Crystal; Symmetry; System; Functional; Remark; Result; measured
Bi4Si3O12; I-43d; -; B3LYP; -; unit cell dimension a 10.491 Å; a = 10.287 Å (diffraction)
alpha-Nb₂C; Pnma; -; DFT-r2SCAN; -; ΔH_f -0.6 eV per atom; Nb2C (phase not stated): formation enthalpy -185.8 kJ/mol (298 K)
K2Ca(CO3)2; R-3m; -; revPBE; -; atomic volume 15 Å³ per atom; volume 13.83 Å³/atom (diffraction)
lanthanum orthoferrite (LaFeO₃); -; -; PBE0; -; theoretical bandgap energy 4.4 eV; -
NaCl-type RbI; -; -; optB88-vdW; -; "longitudinal sound velocity 2.37 km/s; speed of sound (shear) 1.26 km/s; T_Debye 105 K"; longitudinal speed of sound 2.245 km/s (298 K), transverse speed of sound 1.198 km/s (298 K), Debye temperature 103 K (0 K)
CsLaP₄O₁₂; P2₁; -; PBE+D3; -; "unit cell dimension a 7.268 Å; b 9.343 Å; unit-cell edge length c 8.876 Å; angle β between lattice vectors a and c 99.38 deg"; -
chalcopyrite ZnGeP2; I-42d; on the r2SCAN structure; DFT-HSE06; on the structure from r²SCAN; electronic part of the relative permittivity (ε_el) 9.67; electronic permittivity 10.07 (chalcopyrite)
forsterite (Mg₂SiO₄); Pnma; -; BEEF-vdW; -; "C33 298 GPa; C44 75.6 GPa; C66 62.1 GPa"; -